DFT results

PtTe [R-3m] by MACE-MPA-0 (machine-learned potential) -> volume 24.1 Å³/atom; vs experiment: volume = 22.65 Å³/atom (diffraction)
RuB2-type OsB2 by GGA-PBE -> volume 9.3 Å³/atom; vs experiment: volume = 9.18 Å³/atom (diffraction)
ordered KCl0.5I0.5 [P4/mmm] by r²SCAN -> volume 38.7 Å³/atom
InGaSSe [R3m] by MACE-MPA-0+D3(BJ) (machine-learned potential) -> volume 25.6 Å³/atom
ordered In0.5Ga0.5N [R-3m] by r²SCAN -> volume 11.0 Å³/atom
OsRuB4 [Pmm2] by GGA-PBEsol -> volume 8.9 Å³/atom
ZrPtP2F2 [Pm] by rev-vdW-DF2 -> volume 18.6 Å³/atom
ordered LiSbSe0.5S1.5 [Pm] by PW91 -> volume 22.9 Å³/atom
ordered LaMg0.25Zn0.75 [Im-3m] by PET-MAD-S 1.6 (machine-learned potential) -> volume 27.5 Å³/atom
NbSSe [P63mc] by PBE+D3(BJ) -> volume 20.0 Å³/atom
ScIn3Ga2N6 [Cm] by GGA-PBE -> volume 14.6 Å³/atom
orthorhombic GeS [Pnma] by rev-vdW-DF2 -> volume 20.8 Å³/atom; vs experiment: volume = 20.48 Å³/atom (diffraction)
Ga6Al5InAs3Sb9 [Cm] by GGA-PBEsol -> volume 27.7 Å³/atom
Fe3Pt6NiAg2 [C2/m] by EAM (force field) -> volume 13.7 Å³/atom
MgCd2ZnCo2O6 [Cm] by PET-OMat-S (machine-learned potential) -> volume 13.7 Å³/atom
CaLi2 [I4/mmm] by MACE-MPA-0 (machine-learned potential) -> volume 27.7 Å³/atom; vs experiment: CaLi2 (Fd-3m): volume = 28.94 Å³/atom (diffraction)
MoReSe4 [Cm] by PBE+D3(BJ) -> volume 19.6 Å³/atom
CsNaSe [F-43m] by PET-OMAD-S (machine-learned potential) -> volume 38.7 Å³/atom; vs experiment: CsNaSe (P4/nmm): volume = 33.56 Å³/atom (diffraction)
ordered Ta0.5Nb0.5S2 [Cm] by PBE+D3(BJ) -> volume 18.6 Å³/atom
RhCu [P-6m2] by GGA-PBE -> volume 13.3 Å³/atom
MoRuAl4 [Cmmm] by GGA-PBE -> volume 14.8 Å³/atom
alpha-GeTe by optB88-vdW -> volume 28.5 Å³/atom; vs experiment: GeTe (Fm-3m): volume = 26.81 Å³/atom (diffraction)
CdSnI3Br [Cm] by LDA -> volume 34.9 Å³/atom
wurtzite ZnO [P63mc] by GGA-PBEsol -> volume 11.8 Å³/atom; vs experiment: volume = 11.90 Å³/atom (293 K, diffraction)